compound, symmetry, system, functional, remark, result, expt.
hexagonal Al3Pd2Sc, P6/mmm, -, hybrid DFT (HSE06), -, formation energy -0.9 eV per atom, -
LaAuAg, I4mm, -, MACE-MPA-0 (machine-learned potential), -, shear modulus (Hill average) 10.06 GPa; Young's modulus (Hill average) 28.65 GPa; elastic constant C11 76.30 GPa; elastic constant C12 42.36 GPa; elastic constant C13 56.00 GPa; elastic constant C33 123.8 GPa, -
K8NaLi3As4, Imm2, -, DFT (r2SCAN), -, electron effective mass 0.18 electron masses, -
rhombohedral HgK2Rb3Sb2, R-3m, -, DFT (r2SCAN), -, formation energy -0.5 eV per atom, -
Ga3B4N4P3, R3m, at 4.5 GPa, DFT (LDA), -, density of states within about 0.4 eV of the Fermi level 0.099 states/eV per atom, -
Pt3Pd2Cu, P-3m1, at 9 GPa, vdW-DF3-opt2, -, volume 14 Å³ per atom, -
In8Ga2AsPSb8, C222, -, PBEsol+D3(BJ), -, theoretical band gap 0.0 eV, -
hexagonal ordered Hf2Sc0.5Ga0.5N, P-6m2, uniaxial strain ∥ [1-100]: +1%, MGGAC, -, density of states within about 0.2 eV of the Fermi level 0.416 states/eV per atom, -
monoclinic SnCo4Nb8Sb3, Cm, -, DFT (r2SCAN), -, shortest distance from Sb to its first shell of neighbours 2.581 Å; longest distance from Sb to its first shell of neighbours 2.925 Å, -
inverse perovskite InTi3N, -, uniaxial strain ∥ [001]: -2.4%, DFT (LDA), -, volume 14 Å³ per atom, -
BaYCu2Pb2, P-3m1, -, hybrid DFT (HSE06), -, theoretical band gap 0.0 eV, -
tetragonal Sr2B2SiO7, P-42_1m, -, DFT (PBEsol), doubtful, hole mass (harmonic mean over directions) 4.828 m_e, -
trigonal ordered In0.5Ga0.5P, P3m1, -, MACE-MPA-0 (machine-learned potential), -, volume 24 Å³ per atom, -
rhombohedral Sn3ZrLu4O14, R-3m, -, DFT (PBEsol), -, volume 12 Å³ per atom, -
tetragonal ordered HfSn0.5Ge0.5O4, I-4m2, -, HSE06+BSE, -, refractive index at 589 nm with excitons 2.131, -
orthorhombic Ni2Co20FeMn, Amm2, -, DFT (r2SCAN), doubtful, formation energy 0.0 eV per atom, -
Ti6RuRh, I4/mmm, -, PET-OMat-S (machine-learned potential), -, volume 16 Å³ per atom, -
tetragonal Fe2CoNb3, P4/mmm, -, PBEsol+DMFT, -, theoretical band gap 0.0 eV, -
InAl6P2As5, Imm2, on the lattice of GaAl6P2As5, hybrid DFT (HSE06), -, theoretical band gap 1.9 eV, -
tetragonal PbCo5Ge, P4/mmm, -, DFT (PBEsol), -, transverse speed of sound in a polycrystal 1.815 km/s; elastic Debye temperature 260.3 K, -
trigonal Sr2BO3Br, P321, -, AM05, -, volume 23 Å³ per atom, -
tetragonal Cu4Pt5Ni, P4/mmm, -, DFT (PBEsol), -, density of states within about 0.2 eV of the Fermi level 1.062 states/eV per atom; spin polarisation near the Fermi level -21.35 %; shear modulus (Hill average) 76.41 GPa; Young's modulus (Hill average) 206.5 GPa; elastic constant C11 363.4 GPa; elastic constant C12 154.3 GPa, -
rhombohedral Al2Ga6N5Sb3, R3m, -, PET-OMAD-S (machine-learned potential), -, volume 16 Å³ per atom, -
cubic plutonium monosilicide, Pm-3m, -, hybrid DFT (HSE06), -, volume 21 Å³ per atom, PuSi (Pnma): volume = 21.85 Å³/atom (diffraction)